DFT results

crystal	symmetry	case	functional	cell volume per atom [Å3/atom]	experiment
Ir-In compound Ir$_{7}$In	Fm-3m	-	rMS-RPBEl	14.6	-
In2B2P3As	P3m1	-	LDA	16.6	-
Ag$_{4}$SiGeS$_{6}$	P1	under uniaxial strain of -1% in the [100] direction	PBEsol	20.9	-
YPtSiGe	Amm2	-	r2SCAN	18.8	-
Ba$_{3}$FeSn$_{2}$O$_{9}$ (barium iron tin oxide)	P-3m1	under uniaxial strain of +1.6% in the [11-20] direction	PET-OMat-S (machine-learned potential)	14.4	-
Fe-Zn-Ga compound Fe$_{4}$ZnGa$_{3}$	R-3m	under uniaxial strain of -1.6% in the [1-100] direction	PBEsol	11.6	-
C$_{10}$H$_{9}$N$_{3}$	P-1	-	r²SCAN+D3(BJ)	9.7	volume 10.40 Å³/atom (200 K, diffraction)
Mg$_{4}$NiPtS$_{8}$ (magnesium nickel platinum sulfide)	C2/m	under uniaxial strain of +1.6% in the [100] direction	r2SCAN	19.5	-
BAl$_{3}$P$_{4}$	Amm2	-	PET-OMat-S (machine-learned potential)	18.5	-
Ca6Cd2N	Fm-3m	+1% biaxial strain in the (111) plane	HSE06	29.7	-
Rh$_{5}$Ge (rhodium germanide)	C2/m	+1.5% biaxial strain parallel to (001)	PBEsol	13.9	-
Ca4MgSe5	R-3m	-	r2SCAN	25.0	-